Simulation summary

LDA predicts that zinc-blende aluminum phosphide has a Poisson's ratio (Voigt–Reuss–Hill average) of 0.276, a polycrystalline longitudinal sound velocity of 7.991 km s⁻¹, a transverse sound velocity v<sub>t</sub> of the polycrystalline aggregate of 4.447 km s⁻¹ and a Θ<sub>D</sub> (elastic) of 542.8 K. When it is measured, the Debye temperature is 687 K (300 K). rev-vdW-DF2 predicts that c-boron nitride has a Poisson's ratio (Voigt–Reuss–Hill average) of 0.119, an empirical Vickers hardness estimate of 57.91 GPa, a polycrystalline longitudinal sound velocity of 15.98 km s⁻¹, a transverse sound velocity v<sub>t</sub> of the polycrystalline aggregate of 10.51 km s⁻¹ and a Θ<sub>D</sub> (elastic) of 1892 K. When BN (F-43m) is measured, the Poisson's ratio is 0.15 (cubic), the Knoop hardness is 4700 kgf/mm², or 46.09 GPa (cubic, HK 50), the longitudinal speed of sound is 16365 m/s, or 16.365 km/s (cubic, polycrystal, sintered single-phase compact), the transverse speed of sound is 10780 m/s (zinc blende, average calculated from measured elastic moduli) and the Debye temperature is 1700 K (zincblende, derived from infrared spectrum, infrared spectroscopy). GGA-PBE gives MgO (Fm-3m) a Poisson's ratio (Voigt–Reuss–Hill average) of 0.189, a polycrystalline longitudinal sound velocity of 9.399 km s⁻¹, a transverse sound velocity v<sub>t</sub> of the polycrystalline aggregate of 5.824 km s⁻¹ and a Θ<sub>D</sub> (elastic) of 899.0 K. Experimentally, it has a Poisson's ratio of 0.18 (298 K), a longitudinal speed of sound of 9.707 km/s (rock salt, 300 K, Hill average from single-crystal constants, ultrasonic pulse), a transverse speed of sound of 6.04 km/s (rock salt, polycrystal) and a Debye temperature of 940 K. GGA-PBE predicts that KF (potassium fluoride) (No. 225) has a Poisson's ratio (Voigt–Reuss–Hill average) of 0.262, a polycrystalline longitudinal sound velocity of 4.645 km s⁻¹, a transverse sound velocity v<sub>t</sub> of the polycrystalline aggregate of 2.636 km s⁻¹ and a Θ<sub>D</sub> (elastic) of 322.1 K. Experimentally, it has a Poisson's ratio of 0.28, a longitudinal speed of sound of 4.641 km/s (298 K), a transverse speed of sound of 2.587 km/s (298 K) and a Debye temperature of 333 K (rocksalt, calorimetric, low-temperature limit). GGA-PBE gives B3 zinc oxide (at 6 GPa) a Poisson's ratio (Voigt–Reuss–Hill average) of 0.393, a polycrystalline longitudinal sound velocity of 5.968 km s⁻¹, a transverse sound velocity v<sub>t</sub> of the polycrystalline aggregate of 2.503 km s⁻¹ and a Θ<sub>D</sub> (elastic) of 369.4 K. As measured, ZnO (P63mc) at ambient pressure has a transverse speed of sound of 2945 m/s (single crystal, thickness shear mode). As measured, ZnO (hexagonal, P63mc) at ambient pressure has a Poisson's ratio of 0.358 (polycrystal, 293 K). As measured, ZnO (wurtzite, P63mc) at ambient pressure has a Debye temperature of 416 K (calorimetric, low-temperature limit). As measured, ZnO (zincite, P63mc) at ambient pressure has a longitudinal speed of sound of 6.4 km/s. GGA-PBEsol predicts that C15 CaNi<sub>2</sub> has a Poisson's ratio (Voigt–Reuss–Hill average) of 0.302, a polycrystalline longitudinal sound velocity of 5.312 km s⁻¹, a transverse sound velocity v<sub>t</sub> of the polycrystalline aggregate of 2.828 km s⁻¹ and a Θ<sub>D</sub> (elastic) of 383.7 K. PET-OMAD-S (machine-learned potential) gives KH (potassium hydride) (No. 225) a Poisson's ratio (Voigt–Reuss–Hill average) of 0.195, a polycrystalline longitudinal sound velocity of 4.340 km s⁻¹, a transverse sound velocity v<sub>t</sub> of the polycrystalline aggregate of 2.670 km s⁻¹ and a Θ<sub>D</sub> (elastic) of 312.9 K. GGA-PBEsol predicts that α-cesium chloride (at 4.5 GPa) has a Poisson's ratio (Voigt–Reuss–Hill average) of 0.282, a polycrystalline longitudinal sound velocity of 3.742 km s⁻¹, a transverse sound velocity v<sub>t</sub> of the polycrystalline aggregate of 2.062 km s⁻¹ and a Θ<sub>D</sub> (elastic) of 223.2 K. In experiments on CsCl (CsCl structure, Pm-3m) at ambient pressure, the Debye temperature is 168 K (from elastic constants, near 0 K). In experiments on CsCl (CsCl type, Pm-3m) at ambient pressure, the longitudinal speed of sound is 2.82 km/s (286 K, Hill average from single-crystal constants, ultrasonic pulse) and the transverse speed of sound is 1.576 km/s (293 K, Hill average from single-crystal constants, ultrasonic pulse). In experiments on CsCl (Pm-3m) at ambient pressure, the Poisson's ratio is 0.264 (isotropic value compiled from measured elastic data). GGA-PBEsol gives B1 scandium monosulfide a Poisson's ratio (Voigt–Reuss–Hill average) of 0.277, a polycrystalline longitudinal sound velocity of 7.092 km s⁻¹, a transverse sound velocity v<sub>t</sub> of the polycrystalline aggregate of 3.937 km s⁻¹ and a Θ<sub>D</sub> (elastic) of 506.8 K. LDA gives CsCl-type SiRu (No. 221) a Poisson's ratio (Voigt–Reuss–Hill average) of 0.315, a polycrystalline longitudinal sound velocity of 7.125 km s⁻¹, a transverse sound velocity v<sub>t</sub> of the polycrystalline aggregate of 3.704 km s⁻¹ and a Θ<sub>D</sub> (elastic) of 536.6 K. r²SCAN gives Ti<sub>3</sub>CdC (No. 221) a Poisson's ratio (Voigt–Reuss–Hill average) of 0.214, a polycrystalline longitudinal sound velocity of 7.142 km s⁻¹, a transverse sound velocity v<sub>t</sub> of the polycrystalline aggregate of 4.308 km s⁻¹ and a Θ<sub>D</sub> (elastic) of 574.3 K. LDA predicts that NaI (Fm-3m) has a Poisson's ratio (Voigt–Reuss–Hill average) of 0.281, a polycrystalline longitudinal sound velocity of 2.946 km s⁻¹, a transverse sound velocity v<sub>t</sub> of the polycrystalline aggregate of 1.626 km s⁻¹ and a Θ<sub>D</sub> (elastic) of 172.2 K. In the lab, NaI (Fm-3m) shows a Poisson's ratio of 0.28 (single crystal, 300 K, isotropic average of handbook single-crystal elastic constants), a longitudinal speed of sound of 2.731 km/s (NaCl structure, polycrystal, derived from elastic constants and density, VRH average), a transverse speed of sound of 1.518 km/s (NaCl structure, polycrystal, derived from elastic constants and density, VRH average) and a Debye temperature of 165 K (calorimetric). GGA-PBEsol gives MoRu<sub>2</sub>Al (No. 225) a Poisson's ratio (Voigt–Reuss–Hill average) of 0.338, a polycrystalline longitudinal sound velocity of 6.370 km s⁻¹, a transverse sound velocity v<sub>t</sub> of the polycrystalline aggregate of 3.148 km s⁻¹ and a Θ<sub>D</sub> (elastic) of 437.8 K.